DFT results

With r2SCAN, we obtain for gallium aluminum arsenide (Ga4Al3As7) [Cm] (52% unlike-species pairs, Cm ordering) a calculated lowest direct band-gap energy E_dir of 1.572 eV.

With PBEsol, we obtain for a sheet of Ge2PBr (-1.2% biaxial strain in its plane) a CBM depth below vacuum of 4.35 eV.

Calculations on an isolated sheet of TaMoSe3Te (both in-plane lattice constants changed by +1%) with r2SCAN yield a calculated energy gap of 0.00 eV.

With r2SCAN, we obtain for magnesium iron germanide (MgFeGe) [P-62m] a magnetic moment of 0.84 Bohr magnetons per atom.

With PBE, we obtain for yttrium indium aluminum nitride (YInAlN3) [P2_1] a mass density of 5.194 g/cm³, an average nearest-neighbour interatomic distance of 2.014 angstrom, a lattice constant a of 6.091 angstrom, a length of lattice vector b of 5.402 angstrom, a lattice parameter c of 6.101 angstrom and a lattice parameter β (conventional cell) of 119.7 °.

With HSE06@PBE, we obtain for silicon carbide [P6_3mc] (biaxial ε_∥ = -0.8%, (0001) plane) a calculated energy gap of 2.89 eV. In experiments on unstrained SiC (4H polytype, P63mc), the band gap is 3.26 eV.

Calculations on hafnium titanium niobium nitride (Hf2TiNb2N5) [Immm] (+2.25% biaxial (010) strain at constant perpendicular cell length) with PBEsol yield a DOS within ~0.2 eV of E_F of 0.445 states/eV per atom, a strain energy per atom of 23.97 meV atom⁻¹ and an average in-plane stress (tensile positive) of 15.24 GPa.

With LDA, we obtain for silver copper germanide (Ag2CuGe) [P3m1] (at 5 GPa) a V/N of 14.7 Å³/atom.

With LDA, we obtain for lead tin titanium oxide (Pb2SnTiO6) [P4mm] (remark: without LO-TO splitting) an ω_max(Γ) of 747 1/cm.

With LDA, we obtain for tantalum tungsten nitride (Ta3W2N5) [Amm2] an enthalpy of formation of -1.13 eV per atom.

With PBEsol, we obtain for TaNbN2 [P3m1] a DOS within ~0.4 eV of E_F of 0.300 states/eV per atom.

With PBEsol, we obtain for strontium magnesium titanium oxide (SrMgTi2O6) [I-42m] an enthalpy of formation of -3.06 eV per atom.

With LDA, we obtain for magnesium tin cadmium sulfide (MgSn2Cd2S5) [Imm2] a V/N of 20.5 Å³/atom.

With PBEsol, we obtain for TaMn3Zn4 intermetallic [Cmmm] (biaxial ε_∥ = +1.5%, (100) plane) a V/N of 13.5 Å³/atom.

Calculations on potassium magnesium arsenide (KMgAs) [P4/nmm] with AM05 yield a calculated lowest direct band-gap energy E_dir of 1.285 eV.

With RPBE, we obtain for manganese nickel phosphide (MnNiP) [P-62m] (+3% biaxial (0001) strain at constant perpendicular cell length) a DOS within ~0.2 eV of E_F of 0.671 states/eV per atom, a spin polarisation near the Fermi level of -62.00 % and a maximum local spin moment of 2.412 μ_B.